## Ca4O3F2 (C2/m, No. 12)
HLE17 results
me*: 1.00 mₑ

## MgPd2Ga (P4/mmm, No. 123)
DFT-PBEsol results
remark: without LO-TO splitting
ω_max(Γ): 293 cm⁻¹

## CuPS4 (P-1, No. 2)
r²SCAN+D4 results
calculated E_gap: 1.00 eV

## BaAu2 (P6/mmm, No. 191)
DFT (r2SCAN) results
atomic volume: 28.3 Å^3/atom
expt.: volume 27.44 Å³/atom (diffraction)